First-principles data

As measured, unstrained HgIn (R-3m) has a band gap of 0 eV (a metal, no gap). When HgIn (#166) (-2.25% (0001) biaxial strain) is calculated with RPBE+D3, the computed electronic band gap is 0.0 eV. When GaAl2B3N6 (#8) is calculated with PBE+D3(BJ), the computed electronic band gap is 1.5 eV. When lunar caustic (#161) ([0001] axis strained uniaxially by +2%) is calculated with GGA-PBEsol, the computed electronic band gap is 1.5 eV. We ran PBEsol+D3(BJ) on AuSbPF (#156) and found that its computed electronic band gap is 0.0 eV. We ran GW (G0W0@LDA) on YSeH (#187) and found that its computed electronic band gap is 2.3 eV. When Al3InP4 (#215) (+1% biaxial strain parallel to (001), zero out-of-plane strain) is calculated with GLLB-SC, the computed electronic band gap is 2.9 eV. When CdTe (P63mc) is measured, the band gap is 1.47 eV (film, UV-Vis absorption). We ran B3LYP on wurtzite cadmium(II) telluride and found that its computed electronic band gap is 1.9 eV. We ran LAK on YAlN2 (P4/mmm) and found that its computed electronic band gap is 0.9 eV. We ran r²SCAN on Pb3HfNb2O9 (#65) and found that its computed electronic band gap is 0.0 eV. When TiCrSb2 (#164) is calculated with GGA-PBE, the computed electronic band gap is 0.0 eV. As measured, HfSe2 (P-3m1) has a band gap of 1.1 eV. We ran PBEsol0 on 1T-HfSe2 (P-3m1) and found that its computed electronic band gap is 1.7 eV. Experiment gives PtPb4 (P4/nbm) a band gap of 0 eV (a metal, no gap). We ran LDA on PtPb4 (#68) and found that its computed electronic band gap is 0.0 eV. We ran HSE06@PBE on CaAl2ZrO6 (#155) and found that its computed electronic band gap is 5.7 eV. We ran GGA-PBE on Mg2Zn3S5 (#160) (+3% (0001) biaxial strain) and found that its computed electronic band gap is 2.1 eV. When RbFe2Bi2 (#139) (FM state) is calculated with GGA-PBE, the computed electronic band gap is 0.0 eV. We ran GGA-PBEsol on ZrTeO5 (#31) (in the ZrWO5 lattice) and found that its computed electronic band gap is 0.0 eV. When GeSi5N8 (Pm) (-1% biaxial strain in the (001) plane) is calculated with GFN1-xTB (tight binding), the computed electronic band gap is 4.0 eV. As measured, unstrained InSb (ZnS type, F-43m) has a band gap of 0.17 eV (298 K). When wurtzite InSb (P63mc) (+1.2% uniaxial strain along [11-20]) is calculated with r²SCAN, the computed electronic band gap is 0.0 eV. Experimentally, unstrained Ba2ScTaO6 (Fm-3m) has a band gap of 4.66 eV (powder, diffuse reflectance). We ran GGA-PBEsol on Ba2ScTaO6 (#123) (in the Ba2AlTaO6 lattice) and found that its computed electronic band gap is 1.0 eV. When Th5Sb3 (P63/mcm) (on the lattice of Th5Bi3) is calculated with r2SCAN+D3(BJ)+SOC, the computed electronic band gap is 0.0 eV. When Co2GeSi (#11) is calculated with SCAN, the computed electronic band gap is 0.0 eV. When GeSiN2O (P21) (+3% biaxial strain in the (100) plane, other dimensions held) is calculated with HSE06@PBE, the computed electronic band gap is 4.5 eV. When AsGaSe2Te (R3m) is calculated with r2SCAN+D3(BJ) (remark: doubtful: the gap is so narrow that the bands may be crossed or inverted), the computed electronic band gap is 0.0 eV. We ran GGA-PBEsol on BaSr3Si4N8 (#8) (+3% (001) biaxial strain) and found that its computed electronic band gap is 2.5 eV. We ran GGA-PBEsol on MnFeNi2 (Imm2) (+1% biaxial strain in the (100) plane) and found that its computed electronic band gap is 0.0 eV. We ran GGA-PBEsol on YInAl2N4 (#10) and found that its computed electronic band gap is 1.4 eV. We ran GGA-PBE on Na2HgO2 (#139) (under +3.6% shear between [100] and [001]) and found that its computed electronic band gap is 1.7 eV. When InAgO (#111) is calculated with PW91, the computed electronic band gap is 0.0 eV. We ran GGA-PBE on Pt7FeNi8 (#69) and found that its computed electronic band gap is 0.0 eV. We ran PBE0@PBE on NaLaHfSnO6 (#82) ([110] axis strained uniaxially by +1.6%) and found that its computed electronic band gap is 6.8 eV. When strontium gallium tantalate (#87) (+1% (001) biaxial strain) is calculated with HSE06@PBE, the computed electronic band gap is 5.9 eV. We ran GGA-PBEsol on CdZnSeTe (#160) and found that its computed electronic band gap is 0.7 eV.